{"compound": "Al5GaPAs5", "space_group": "P3m1, No. 156", "system": "biaxial ε∥ = -2.4%, (0001) plane", "method": "GGA-PBEsol", "lowest ω_opt(Γ) (< 0 if imaginary) [cm^-1]": 40.38, "direction-averaged optical dielectric constant": 9.732, "orientationally averaged refractive index in the long-wavelength limit": 3.120, "double refraction (ne − no)": 0.088}
{"compound": "nickel germanide (Ni2Ge)", "space_group": "P6_3/mmc, No. 194", "system": "biaxial ε∥ = +1%, (11-20) plane", "method": "r²SCAN", "V/N [Å³/atom]": 11.6}
{"compound": "NaMnCl3", "space_group": "R-3", "system": "-3% biaxial strain in the (11-20) plane", "method": "PBEsol+DMFT", "largest screened d-shell local moment in the paramagnetic phase [Bohr magnetons]": 4.876, "max. instantaneous d moment [Bohr magnetons]": 4.888}
{"compound": "Nb3MoRu2 intermetallic", "space_group": "Cmmm, No. 65", "method": "SOGGA", "formation energy from the elements [eV per atom]": -0.22}
{"compound": "CaOs2As2", "space_group": "I4/mmm", "method": "HSE", "remark": "doubtful: it includes the strain energy of another functional's geometry", "formation energy from the elements [eV per atom]": -0.40}
{"compound": "europium palladium platinum germanide (Eu2PdPtGe6)", "space_group": "Amm2, No. 38", "method": "HSE", "net magnetization [μ_B/atom]": 1.39}
{"compound": "Sr4As", "space_group": "Pm-3m", "method": "HSE", "remark": "without LO-TO splitting", "ω_max(Γ) [cm^-1]": 152}
{"compound": "alpha-AgGaO2", "space_group": "R-3m", "system": "-3% uniaxial strain along [0001]", "method": "GGA-PBEsol", "remark": "without LO-TO splitting", "ω_max(Γ) [cm^-1]": 694, "expt.": "unstrained AgGaO2 (3-layer polytype, R-3m): highest zone-centre phonon = 674 cm⁻¹ (powder, Raman)"}
{"compound": "Rh3NiGa2 intermetallic", "space_group": "P-3m1, No. 164", "method": "GGA-PBEsol", "lowest ω_opt(Γ) (< 0 if imaginary) [cm^-1]": 102.0}
{"compound": "MgMnCo2", "space_group": "P4/mmm", "system": "-2.25% biaxial strain in the (001) plane", "method": "HSE03", "remark": "doubtful: it relaxed to a cell whose proportions differ from the given one's by over 8%", "lowest ω_opt(Γ) (< 0 if imaginary) [cm^-1]": 126.6}
{"compound": "Tl3TeBr", "space_group": "C2/m, No. 12", "system": "same cell size and shape as Tl3TeCl", "method": "r2SCAN+rVV10", "remark": "without LO-TO splitting", "ω_max(Γ) [cm^-1]": 111}
{"compound": "HfMn4Zn intermetallic", "space_group": "F-43m, No. 216", "method": "vdW-DF2", "V/N [Å³/atom]": 13.8}
{"compound": "magnesium mercury zinc selenide (MgHg2ZnSe4)", "space_group": "R3m, No. 160", "method": "GAM", "lowest ω_opt(Γ) (< 0 if imaginary) [cm^-1]": 21.46}
{"compound": "8H-SiC", "space_group": "P63mc", "system": "+1.5% uniaxial strain along [1-100]", "method": "r2SCAN+D3(BJ)-ATM", "total energy per atom referenced to zero strain [meV/atom]": 3.547, "tension-positive uniaxial stress [GPa]": 7.356}
{"compound": "zirconium telluride (ZrTe)", "space_group": "P4/nmm, No. 129", "method": "PET-OMat-S (machine-learned potential)", "remark": "without LO-TO splitting", "ω_max(Γ) [cm^-1]": 198}
{"compound": "L12 CrNi3", "space_group": "Pm-3m", "system": "-1% uniaxial strain along [001]", "method": "r²SCAN", "lowest ω_opt(Γ) (< 0 if imaginary) [cm^-1]": 217.0}